DFT results

r²SCAN+rVV10 gives D022 Pd$_3$Ta (space group I4/mmm) a volume of 15.0 Å^3/atom. As measured, it has a volume of 15.01 Å³/atom (diffraction). DFT (PBE) gives the H$_2$N–Si(NH)–O–Si–H surface dimer under −1% strain a destabilization energy from strain and crowding of 0.89 eV per dimer and an electron removal energy of 3.87 eV.